Simulation summary

When HfS<sub>2</sub> (hafnium(IV) sulfide) (R-3m) (at a pressure of 1 GPa) is calculated with evGW0@PBEsol, the computed band gap is 1.87 eV. Experimentally, HfS2 (CdI2-type layered hexagonal, P-3m1) at ambient pressure has a band gap of 2.01 eV (single crystal, 300 K, optical absorption).
When BaSbO<sub>3</sub> (R-3) (biaxially strained by -1.5% in the (11-20) plane) is calculated with HISS+SOC, the computed band gap is 2.21 eV. Experiment gives unstrained BaSbO3 (breathing-distorted cubic perovskite, Fm-3m) a smallest direct gap of 2.54 eV (powder, 300 K, diffuse reflectance spectroscopy).
When Lu<sub>2</sub>YAlO<sub>6</sub> (R-3) is calculated with mTASK, the computed band gap is 6.77 eV.
We ran TASK on CO<sub>2</sub> (carbon dioxide) (R-3m) (at a pressure of 3 GPa) and found that its computed band gap is 9.03 eV.
When Hf<sub>4</sub>N<sub>4</sub>At<sub>3</sub>Br (Fmm2) is calculated with optB88-vdW, the computed band gap is 1.14 eV.
When ScAu<sub>4</sub>Sn (P6/mmm) (lattice parameters set to YAu<sub>4</sub>Sn values) is calculated with HSEsol, the computed band gap is 0.00 eV.
When BaSe<sub>3</sub> (barium triselenide) (P-42<sub>1</sub>m) (ε = +3.6% along [100], all other strain components zero) is calculated with HSE06, the computed band gap is 1.79 eV. Experiment gives unstrained BaSe3 (P-421m) a band gap of 1.6 eV (powder, optical absorption edge).
We ran HSE06 on Sn<sub>2</sub>CSi (C2) and found that its computed band gap is 0.00 eV.